{"compound": "Mg1 Ni2 Si2", "space_group": "#63", "method": "PBEsol", "electronic DOS in a window of about ±0.4 eV centered on the Fermi energy [states/eV per atom]": 0.351}
{"compound": "Pb2CdSnSe4", "space_group": "R3m", "method": "PBEsol", "cell volume per atom [A^3/atom]": 26}
{"compound": "Co3 Ge4 Ni1", "space_group": "#12", "method": "r2SCAN", "calculated energy gap [eV]": 0.0}
{"compound": "Mn2N", "space_group": "Pnnm", "system": "-1% biaxial strain in the (001) plane", "method": "MS2", "electronic DOS in a window of about ±0.2 eV centered on the Fermi energy [states/eV per atom]": 0.559, "spin polarization near E_F [%]": -19.76, "maximum local spin moment [Bohr magnetons]": 2.367, "observed": "unstrained Mn2N (orthorhombic, Pbcn): ordered moment 1.6 μB (for Mn, 120 K)"}
{"compound": "Y8CoAg2", "space_group": "C2/m", "system": "+0.75% uniaxial strain along [001]", "method": "r2SCAN", "unit-cell parameter a [Å]": 17.40, "b lattice parameter [Å]": 5.240, "c [Å]": 6.829, "density [g/cm3]": 5.534, "average distance from each atom to its closest neighbor [Å]": 2.866, "minimum distance from Ag to its nearest neighbors [Å]": 2.877}
{"compound": "ordered In₀.₂Ga₀.₈Sb", "space_group": "#8", "method": "TASK", "calculated energy gap [eV]": 0.6}
{"compound": "Co2 Nb1", "space_group": "#194", "system": "(0001)-plane biaxial strain: -1.6%", "method": "PBEsol+DMFT", "calculated energy gap [eV]": 0.0, "observed": "unstrained Co2 Nb1 (MgCu2 type, Fd-3m): band gap 0 eV (a metal, no gap)"}
{"compound": "B4 Cr1 Nb4 Os1", "space_group": "#83", "method": "PBEsol", "incompressibility [GPa]": 293}
{"compound": "Cu5 Ge1", "space_group": "#12", "method": "WC", "remark": "doubtful: it includes the strain energy of another functional's geometry", "formation energy [eV atom⁻¹]": 0.0}
{"compound": "tetragonal bismuthyl bromide", "system": "(001)-plane biaxial strain: -1.5%", "method": "rev-vdW-DF2", "electron band mass [m0]": 0.39}
{"compound": "YSc2Pd3", "space_group": "P4/mmm", "system": "-1.6% biaxial strain in the (001) plane", "method": "r2SCAN", "electronic DOS in a window of about ±0.2 eV centered on the Fermi energy [states/eV per atom]": 0.603, "mean biaxial stress (tension positive) [GPa]": -3.152}
{"compound": "Au1 In2", "space_group": "#140", "method": "PBEsol", "calculated energy gap [eV]": 0.0, "observed": "Au1 In2 (Fm-3m): band gap 0 eV (a metal, no gap)"}